Within G0W0 from r2SCAN, Ti3S (Cmcm) is found to have a G0W0 electron lifetime at 2 eV of 4.7 fs, a λ_IMFP of electrons at an energy of 2 eV (G0W0) of 1.1 nm, a λ_IMFP of electrons at an energy of 5 eV (G0W0) of 0.3 nm, a G0W0 hole lifetime at 2 eV of 3.4 fs and a hole λ_inel (2 eV, G₀W₀) of 0.5 nm.
Within DFT (r2SCAN), CdBeSe2 (Pna21) is found to have a theoretical Kane energy E_P of the lowest direct interband transition of 3.12 eV.
antifluorite Mg2Si was studied in a photodiode's simulation (drift-diffusion, with HSE06's gap and carriers and r2SCAN's spectrum), where its bandwidth-efficiency product (BEP) equals 0.00 GHz.
Lu3AlO6 (R-3) was studied in DFT (r2SCAN), where its r2SCAN-calculated ε_inf equals 3.72.
Within DFT (r2SCAN), SrPt(BO3)2 (R-3) is found to have a volume of 11.5 Å³/atom.
Within DFT (r2SCAN), sulvanite Cu3NbS4 (P-43m) is found to have a volume of 20.6 Å³/atom. Measurements on Cu3NbS4 (P-43m) find a volume of 20.80 Å³/atom (294 K, diffraction).
Ni14AlSi (P4/mmm) was studied in DFT (r2SCAN), where its magnetization M equals 0.49 μB per atom.
Within DFT (r2SCAN), PbTaSe2 (P-6m2) is found to have a charge-current spin polarization P_j (majority spin positive) of 0.00 %, a minimum plasma energy ħω_p over all directions of 2.33 eV, an ω_p (maximum over directions) of 4.67 eV, a resistivity scaling figure of merit ρ_0 × λ of 21.3 10⁻¹⁶ Ω m², a minimum ρλ over the transport axes of 16.4 10⁻¹⁶ Ω m² and a resistivity times electron mean free path along the axis where the product is largest of 52.2 10⁻¹⁶ Ω m².
K3Ag9Sb4S12 (100) (I-4) was studied in DFT (r2SCAN), where its surface energy equals 0.50 J/m².
Within DFT (r2SCAN), NiNb3Se6 (P6322) is found to have an E_f of -0.93 eV per atom.
Within hybrid DFT (HSE06), CuAlGeS4 (I-4) is found to have a theoretical min. direct gap of 3.29 eV, a theoretical band gap with SOC of 3.09 eV, a calculated density of 3.33 g/cm³ and an E_compound − E_competing phases of 15 meV per atom. Experimentally, CuAlGeS4 (tetragonal) has a density of 3.4 g/cm³ (calculated from lattice parameters, X-ray).
Within DFT (r2SCAN), the (211) surface of MnFe3 (Pm-3n) is found to have a surface energy of 2.31 J/m².